Simulation summary

Crystal & Symmetry & System & Functional & Remark & Result & lab value \\
\hline
Ca$_2$NI & No. 194 & neutral V$_{Ca}$ defect, supercell size: 32 atoms, reference: pure elements & PET-OMat-S+D3(BJ) (machine-learned potential) & - & energy of formation 5.0 eV & - \\
Al$_3$In$_2$Sb$_5$ (010) & No. 44 & thickness t = 11.1 Å & sX-LDA & - & calculated min. direct gap 1.388 eV & - \\
Sn$_4$Pt$_3$IrMn$_4$ & No. 215 & - & r2SCAN & - & K$_0$ 116 GPa & - \\
Mo3Pd2N & P4132 & (001) surface, 5.1 Å film & r2SCAN & - & work function 4.4 eV & - \\
Fe$_4$VSc & No. 216 & Lu$_{Sc}$ defect, 1/4 substitution & r2SCAN & doubtful & energy of substitution 0.3 eV & - \\
Ni$_2$PtCo & No. 123 & neutral V$_{Pt}$ defect, supercell size: 32 atoms, reference: pure elements & SevenNet-0 (machine-learned potential) & - & energy of formation 2.0 eV & - \\
GaPdBa & - & (110)-cut slab, around 10 Å in thickness, indices relative to the ordered structure's axes, outermost Ba exchanged for Sr & WC & - & work function 1.8 eV & - \\
Ag$_3$ScCa$_2$ & No. 123 & Cd$_{Ag}$ defect (14-fold site), 1/12 substitution & HISS & - & average DOS within approximately ±0.4 eV of the Fermi level 0.586 states/eV per atom & - \\
Al$_2$GaAsSb$_2$ (100) & No. 119 & thickness t = 6.4 Å & PBEsol & - & calculated electronic band gap 0.0 eV & - \\
AgPd$_{14}$Nb & No. 123 & Zn$_{Pd}$ defect (site 1 of 5), 1/28 substitution & r2SCAN & - & unit-cell parameter a 5.607 Å; lattice constant c 7.691 Å; ⟨d$_{NN}$⟩ (dopant site, 12-fold coordination) 2.747 Å; volume change per atom -0.335 % & - \\
Li$_3$K$_2$Br$_5$ & No. 12 & - & HSE06 & - & calculated electronic band gap 5.7 eV & - \\
Hf$_2$YBa$_3$O$_9$ & No. 164 & - & LDA & - & average DOS within approximately ±0.4 eV of the Fermi level 0.666 states/eV per atom & - \\
Ge$_3$SiC$_4$ & No. 6 & - & LDA & - & average DOS within approximately ±0.4 eV of the Fermi level 0.234 states/eV per atom & - \\
Ta4NbCN4 & P3m1 & neutral Ta-on-Nb antisite, 40-atom cell, from the pure elements & r2SCAN & - & energy of formation 0.0 eV & - \\
InRuNb$_6$ & No. 200 & neutral Nb$_{Ru}$ defect, 32-atom supercell & HSE06 & - & average DOS within approximately ±0.4 eV of the Fermi level 0.552 states/eV per atom & - \\
B19 AuTi (100) & No. 51 & thickness t = 4.6 Å & HSE06 & - & net spin moment 1.0 μ_B/atom & - \\
Zn$_3$Cd$_5$Se$_2$Te$_6$ & No. 160 & neutral V$_{Cd}$ defect (site 1 of 5), 48-atom supercell & PBEsol & - & calculated HOMO-LUMO energy gap ΔE$_{HL}$ 0.000 eV & - \\
SrAuSbSe3 & P21/m & (010) surface, 8.0 Å film & HISS & - & calculated electronic band gap 1.6 eV & - \\
ZnCaRb$_2$F$_6$ & No. 225 & neutral F$_{i}$ defect, 40-atom supercell & HSE06 & - & calculated largest gap near E$_F$ 4.606 eV; calculated HOMO-LUMO energy gap ΔE$_{HL}$ 3.179 eV; total spin magnetic moment of the cell 1 μ_B; highest spin magnetic moment among all atomic sites 0.522 μ_B & - \\
Pt3Se4 & I41/amd & Cu substituting for Pt (6-fold site), 1 in 12 & TM & doubtful: it includes the strain energy of another functional's geometry & energy of substitution 0.5 eV & - \\
In2Ga6N7As & P3m1 & neutral In vacancy (site 1 of 2), 48-atom cell, from the pure elements & LDA & doubtful: it includes the strain energy of another functional's geometry & energy of formation 5.4 eV & - \\
Sn$_4$Cd$_3$ZnAs$_6$Sb$_2$ & No. 1 & - & r2SCAN & - & mean interatomic distance between zinc and its 4 nearest neighbouring atoms 2.553 Å & - \\
RhLaSi$_2$ (010) & No. 11 & thickness t = 8.2 Å & HSE06 & - & average DOS within approximately ±0.2 eV of the Fermi level 0.404 states/eV per atom & - \\
CoVO4 & C2/m & (001) surface, 11.8 Å film & PBEsol+U & - & valence band maximum below the vacuum level 6.3 eV & - \\
As4O2Se3S & Cm & - & HSE06+D3 & - & conduction-band effective mass 0.40 m_e & - \\
SnGe$_7$ & No. 6 & P$_{Ge}$ defect (site 14 of 14), 3.57% P doping & HSE06 & - & average DOS within approximately ±0.4 eV of the Fermi level 0.119 states/eV per atom & - \\
Pd$_5$Ir (11-20) & No. 187 & thickness t = 6.8 Å & LDA & - & work function 5.1 eV & - \\
MgFe6Ge6 & P6/mmm & neutral Ge vacancy (site 2 of 3), 39-atom cell, from the pure elements & MACE-MPA-0 (machine-learned potential) & - & energy of formation 1.7 eV & - \\
ScIrAu2 & P4/mmm & Hf substituting for Sc, 1 in 8 & LDA & - & average DOS within approximately ±0.4 eV of the Fermi level 0.215 states/eV per atom & - \\
AlAgO$_2$ & No. 33 & - & HSE06 & - & calculated electronic band gap 2.4 eV & band gap = 2.83 eV \\
MgCa$_2$Ba (110) & No. 123 & thickness t = 8.3 Å & WC & doubtful: it includes the strain energy of another functional's geometry & E$_{surf}$ 0.4 J m⁻² & - \\
Co$_4$MoTa$_5$ & No. 123 & - & BEEF-vdW & - & average DOS within approximately ±0.4 eV of the Fermi level 1.139 states/eV per atom & - \\